Calculated properties

When C₁₀H₆Se₂ [P1̄] (under an applied pressure of 1 GPa) is calculated with r²SCAN+rVV10, the hole mass (harmonic mean over directions) is 1.692 m_e.
When C₂Cl₄N₃P [Cmcm] is calculated with HISS, the computed band gap is 5.37 eV.
When Ti₄Mg₃ [I4/mmm] is calculated with EAM (force field), the elastic constant C44 is 39.83 GPa, the Poisson's ratio (Hill average) is 0.344, the longitudinal speed of sound in a polycrystal is 5.998 km/s, the transverse speed of sound in a polycrystal is 2.923 km/s and the elastic Debye temperature is 361.3 K.
We ran DFT-PBEsol on inverse spinel Mg2TiO4 [Imma] (+1.5% biaxial strain in the (010) plane) and found that its hole mass (harmonic mean over directions) is 1.216 m_e, its energy relative to the unstrained cell is 4.265 meV/atom and its mean in-plane stress, positive in tension is 4.447 GPa.
When MgBi2O6 [P42/mnm] (+2% biaxial strain in the (001) plane) is calculated with r²SCAN+rVV10, the reflectance at 589 nm is 20.00 %, the refractive index at 589 nm is 2.519, the extinction coefficient at 589 nm is 0.460, the refractive index at 193 nm is 1.779 and the extinction coefficient at 193 nm is 0.638.
We ran r²SCAN50+SOC on C3Br3N3 [C2/c] (on the lattice of C3Cl3N3) and found that its computed band gap is 7.10 eV.
When In₂Al₃N₄P [I4̄m2] (using the Ga₂Al₃N₄P cell parameters) is calculated with DFT-PBEsol, the density of states within about 0.2 eV of the Fermi level is 0.057 states/eV per atom.
We ran vdW-DF-C09 on trigonal BaSi₂ [P3̄m1] (under uniaxial strain of +1.6% in the [112̄0] direction) and found that its volume is 25.3 Å³ per atom. As measured, unstrained BaSi2 (P-3m1) has a volume of 25.20 Å³/atom (diffraction).
When GaAl₃P₃As [Pm] is calculated with DFT-r2SCAN, the volume is 21.0 Å³ per atom.
We ran HISS on Mg₂Pt₉Ru [P4/mmm] and found that its volume is 14.8 Å³ per atom.
We ran DFT-PBEsol on In₂Al₃AsSb₄ [Cm] and found that its volume is 29.9 Å³ per atom.
We ran DFT (LDA) on ordered CoAl₀.₇₅Ga₀.₂₅ [P4/mmm] (under an applied pressure of 10 GPa) and found that its density of states within about 0.2 eV of the Fermi level is 0.486 states/eV per atom.
When ScAgHfS₄ [Imma] is calculated with DFT-r2SCAN, the volume is 21.8 Å³ per atom.
We ran vdW-DF2 on Cs₂LiCrH₆ [P3̄m1] (AFM, alternating (101̄0) planes) and found that its net magnetic moment is 0.00 μB per atom.
When MgBeCd₂Te₄ [P3m1] is calculated with DFT-PBEsol (remark: doubtful), the mean electronic relative permittivity is 7.479 and the long-wavelength refractive index (mean over directions) is 2.735.
We ran DFT-PBEsol on FePt3 [R-3m] and found that its net magnetic moment is 0.90 μB per atom. In experiments on FePt3 (disordered fcc, Fm-3m), the saturation moment per atom is 1 μB (disordered by cold working, low temperature).